{"formula": "hexagonal lanthanum chloride", "sg": "P63/m, No. 176", "xc": "r²SCAN+rVV10", "bulk over shear modulus": 1.97, "longitudinal sound speed [km/s]": 4.07, "transverse sound speed [km/s]": 2.24, "mean sound speed [km/s]": 2.50, "Debye temperature [K]": 250, "minimum lattice thermal conductivity [W/(m K)]": 0.54, "measured": "Debye temperature = 239 K (calorimetric, relaxation calorimetry)"}
{"formula": "SrYO(BO3)", "sg": "Pnma, No. 62", "xc": "r2SCAN meta-GGA", "bulk over shear modulus": 2.24, "longitudinal sound speed [km/s]": 6.12, "transverse sound speed [km/s]": 3.24, "mean sound speed [km/s]": 3.62, "Debye temperature [K]": 451, "minimum lattice thermal conductivity [W/(m K)]": 1.2}
{"formula": "CuPtS2", "sg": "Pmna, No. 53", "xc": "r2SCAN meta-GGA", "remark": "metallic, and in good metals electrons carry most of the heat", "bulk over shear modulus": 4.57, "longitudinal sound speed [km/s]": 4.32, "transverse sound speed [km/s]": 1.78, "mean sound speed [km/s]": 2.01, "Debye temperature [K]": 227, "minimum lattice thermal conductivity [W/(m K)]": 0.63}
{"formula": "Co3AlSi5", "sg": "C2/c", "xc": "r2SCAN meta-GGA", "remark": "metallic, and in good metals electrons carry most of the heat", "bulk over shear modulus": 2.89, "longitudinal sound speed [km/s]": 7.32, "transverse sound speed [km/s]": 3.57, "mean sound speed [km/s]": 4.01, "Debye temperature [K]": 509, "minimum lattice thermal conductivity [W/(m K)]": 1.5}
{"formula": "lanthanum magnesium hexaaluminate", "sg": "P63mc, No. 186", "xc": "r2SCAN meta-GGA", "bulk over shear modulus": 1.73, "longitudinal sound speed [km/s]": 9.29, "transverse sound speed [km/s]": 5.31, "mean sound speed [km/s]": 5.90, "Debye temperature [K]": 834, "minimum lattice thermal conductivity [W/(m K)]": 2.5}
{"formula": "TiTa3Ir4", "sg": "P4/mmm, No. 123", "xc": "r2SCAN meta-GGA", "remark": "metallic, and in good metals electrons carry most of the heat", "bulk over shear modulus": 2.55, "longitudinal sound speed [km/s]": 4.90, "transverse sound speed [km/s]": 2.49, "mean sound speed [km/s]": 2.79, "Debye temperature [K]": 332, "minimum lattice thermal conductivity [W/(m K)]": 0.88}
{"formula": "LaMg11Rh", "sg": "C2/m", "xc": "r2SCAN meta-GGA", "remark": "metallic, and in good metals electrons carry most of the heat", "bulk over shear modulus": 1.82, "longitudinal sound speed [km/s]": 5.27, "transverse sound speed [km/s]": 2.97, "mean sound speed [km/s]": 3.30, "Debye temperature [K]": 348, "minimum lattice thermal conductivity [W/(m K)]": 0.78}
{"formula": "K3LaTe2O9", "sg": "P63/mmc, No. 194", "xc": "r2SCAN meta-GGA", "bulk over shear modulus": 3.13, "longitudinal sound speed [km/s]": 5.33, "transverse sound speed [km/s]": 2.52, "mean sound speed [km/s]": 2.84, "Debye temperature [K]": 335, "minimum lattice thermal conductivity [W/(m K)]": 0.91}